- InSbTe3 (space group R3m, no. 160), 2D sheet, 1 ML: PBE+D3(BJ) calculated smallest direct gap 1.039 eV
- B1 magnesium selenide, neutral copper interstitial (Cu_i), supercell of 32 atoms: r2SCAN meta-GGA largest shift of a host atom 0.256 Å
- cuprite cuprous oxide (1 1 1), 7.5 Å thick: GGA-PBE surface energy 0.76 J/m²
- SrI2 (strontium iodide) (space group Pnma, no. 62), (0 0 1) surface, 4.3 Å thick: GGA-PBE ionization potential 6.38 eV
- ordered GeS0.5Se0.5, neutral selenium-on-germanium antisite (Se_Ge) (next to 2 S and 1 Se) in a sheet, supercell of 32 atoms: GGA-PBE (remark: doubtful) calculated widest gap near the Fermi level 0.459 eV
- KCoO2 (space group I-4, no. 82), neutral oxygen vacancy defect (Vac_O), supercell of 32 atoms: GGA-PBE mean outward shift of the defect site's first shell of neighbours 0.321 Å, largest shift of a host atom 0.516 Å
- marcasite-type iron diselenide (0 1 0) (space group Pnnm, no. 58), 8.7 Å thick: r²SCAN+rVV10 (remark: doubtful: it includes the strain energy of another functional's geometry) surface energy 1.35 J/m²
- ZrHf2Nb2N5 (space group Imm2): GGA-PBE density of states within about 0.4 eV of the Fermi level 0.389 states/eV per atom
- ThCr2Si2-type BaRh2As2: r²SCAN+rVV10 (remark: doubtful: it includes the strain energy of another functional's geometry) formation energy -0.94 eV per atom
- WAl12 (space group Im-3), (001) surface, 3.8 Å film: GGA-PBE work function 4.16 eV
- hexagonal CsMgCl3 (space group P63/mmc), neutral Mg vacancy, 30-atom cell, from the pure elements: PBE+D3(BJ) (remark: doubtful: it includes the strain energy of another functional's geometry) formation energy 7.89 eV
- brucite-type H2CdO2, neutral oxygen vacancy defect (Vac_O), +1% biaxial strain in the (0001) plane of the ordered structure, 45-atom supercell: HSE06@PBE calculated widest gap near the Fermi level 3.414 eV, calculated gap between filled and empty levels 3.414 eV [experimental value: H2CdO2 (P-3m1): band gap 4.45 eV (nanostructure, 40 nm, optical absorption)]